1. yttrium zinc nitride YZn3N3 (space group P63/mmc): DFT-r2SCAN volume per atom 12 Å^3/atom
2. germanium monophosphide (space group R-3m): r²SCAN+rVV10 volume per atom 22 Å^3/atom [experimental value: GeP (C2/m): volume 20.75 Å³/atom (90 K, diffraction)]